PBE gives a sheet of WSSe a computed widest band gap in the vicinity of the Fermi level of 1.698 eV and a computed gap between the highest occupied and lowest unoccupied levels of 1.698 eV. optB88-vdW predicts that cubic SrTiO$_{3}$ has an arithmetic mean of the Voigt and Reuss shear moduli of 114.8 GPa, a modulus of elasticity (Hill average) of 283.8 GPa, an elastic modulus C$_{11}$ of 334.4 GPa, an elastic modulus C$_{12}$ of 101.4 GPa, an elastic modulus C$_{44}$ of 113.7 GPa and a ν$_{VRH}$ of 0.236. When it is measured, the shear modulus is 116.78 GPa (perovskite, 298 K, Hill average of single-crystal elastic constants, ultrasonic pulse), the Young's modulus is 285 GPa, the C11 is 315.6 GPa (cubic, single crystal, 298 K), the C12 is 102 GPa (cubic perovskite, single crystal, 300 K, resonant ultrasound spectroscopy), the C44 is 125 GPa (cubic perovskite, resonant ultrasound spectroscopy) and the Poisson's ratio is 0.23. revTPSS gives NbV$_{4}$Si$_{3}$ (space group No. 140) an average DOS within approximately ±0.4 eV of the Fermi level of 0.740 states/eV per atom. PET-OMAD-S (machine-learned potential) gives the AuAg$_{3}$(0001) surface (space group No. 194) (4.8 Å thick film) a specific surface energy of 0.95 J m⁻². PBEsol gives ordered In$_{0.5}$Al$_{0.5}$N (space group No. 122) an atomic volume of 12.7 Å³ per atom. PBEsol+D3(BJ) predicts that a neutral S-on-Sb antisite (S$_{\mathrm{Sb}}$) in BiSbS$_{3}$ (space group No. 2) (supercell size: 30 atoms, reference: pure elements) (remark: doubtful: it includes the strain energy of another functional's geometry) has a formation energy of 1.39 eV. r2SCAN gives the HfWC(11$\bar{2}$0) surface (space group No. 156) (4.6 Å thick film) an average DOS within approximately ±0.2 eV of the Fermi level of 0.473 states/eV per atom. PET-MAD-S 1.6 (machine-learned potential) gives a (10-10)-oriented Na2ThF6 surface (space group P-62m) (5.2 Å film) a specific surface energy of 0.40 J m⁻². PET-OMat-S (machine-learned potential) gives pyrite-type PtBi$_{2}$ (space group No. 205) a ΔH$_{f}$ of -0.20 eV/atom. PBE predicts that a neutral Rh-on-Pt antisite (Rh$_{\mathrm{Pt}}$) in RhPtAl$_{2}$ (space group No. 123) ((001) biaxial strain ε = -2.25%, 32-atom cell, relative to the pure elements) (remark: doubtful: it includes the strain energy of another functional's geometry) has a formation energy of -0.19 eV. PBEsol gives a thin (11$\bar{2}$0)-oriented layer of LiPd (thickness ~10 Å, Cd replacing the outermost Li atoms) a mean nearest-neighbour (NN) spacing of 2.587 Å, a geometric thickness (center to center of the outermost atoms) of 8.969 Å and a d$_{NN}$ between a substituted site and the rest of the film of 2.763 Å. LDA predicts that Mn2V2O7 (space group C2/m) has a B$_{0}$ of 142 GPa. PET-OMat-S (machine-learned potential) predicts that a two-dimensional (2D) nanosheet of Cd$_{2}$MgZnCl$_{8}$ has a ΔH$_{f}$ of -1.46 eV/atom. PBE gives the (010) surface of CuSe2 (space group Pnnm) (15.3 Å film) (remark: doubtful: it includes the strain energy of another functional's geometry) a specific surface energy of 0.09 J m⁻². PBEsol gives a neutral vacancy on the Cd sublattice (V$_{\mathrm{Cd}}$) in ordered Cd$_{0.5}$Zn$_{0.5}$S (space group No. 160) (28-site supercell) a mean outward relaxation of the nearest neighbours around the defect of -0.229 Å and a maximum host-atom displacement of 0.304 Å. PBE gives the HfGeO$_{4}$(001) surface (space group No. 13) (9.9 Å thick film) a computed electronic band gap of 2.64 eV. PBE predicts that a thin (001)-oriented layer of MnP (thickness ~9 Å, Sb replacing the outermost P atoms) has a net magnetization of 1.06 Bohr magnetons per atom. r2SCAN+rVV10 predicts that a neutral As-on-P antisite (As$_{\mathrm{P}}$) (site 3 of 3) in Al$_{6}$P$_{5}$As (space group No. 115) (supercell size: 48 atoms, reference: pure elements) (remark: doubtful: it includes the strain energy of another functional's geometry) has a formation energy of 0.28 eV. r2SCAN predicts that RuIr3Ni2Si3 (space group P3m1) has a cell length a of 3.853 Å and a unit cell dimension c of 9.963 Å. PBE0@PBE gives Ga2AlP2As (space group Imm2) a computed electronic band gap of 2.78 eV. revPBE gives TiMo (space group Cmmm) a computed electronic band gap of 0.00 eV. r2SCAN+D4 predicts that the (110) surface of chalcopyrite AgGaS2 (space group I-42d) (8.2 Å film) has a specific surface energy of 0.58 J m⁻². vdW-DF-cx predicts that the GeO$_{2}$(100) surface (space group No. 96) (10.0 Å thick film) has an IP of 8.37 eV. PET-OMAD-S (machine-learned potential) gives Sc$_{4}$Y$_{2}$AlGaN$_{8}$ (space group No. 69) a ΔH$_{f}$ of -1.61 eV/atom. MS2 predicts that a (110) film of GaN (about 11 Å thick, with Al for the outermost Ga) has an electron affinity of 3.70 eV. LDA gives Ge$_{3}$Sn$_{2}$SiN$_{8}$ (space group No. 6) an atomic volume of 12.8 Å³ per atom. PBEsol gives the (10$\bar{1}$0) face of zincite (ZnO) (5.6 Å thick film) a specific surface energy of 0.93 J m⁻². PBEsol predicts that a neutral Nb vacancy in TaNbS2Se2 (space group P-6m2) (24-atom cell, from the pure elements) (remark: doubtful: it includes the strain energy of another functional's geometry) has a formation energy of 5.94 eV. PBE gives the 2H-AlP(10$\bar{1}$0) surface (13.4 Å thick film) a computed smallest direct gap of 1.939 eV. In the lab, bulk AlP (zincblende, F-43m) shows a smallest direct gap of 3.62 eV (300 K, excitonic gap, photoluminescence). PBE gives NaBiS2 (space group R-3m) an atomic volume of 24.5 Å³ per atom. RPBE gives the NaMoO$_{2}$(11$\bar{2}$0) surface (space group No. 166) (8.5 Å thick film) (remark: doubtful: it includes the strain energy of another functional's geometry) a specific surface energy of 0.76 J m⁻². PBEsol gives a thin (001)-oriented layer of Mo (thickness ~11 Å, Ti replacing the outermost Mo atoms) a work function Φ of 3.41 eV.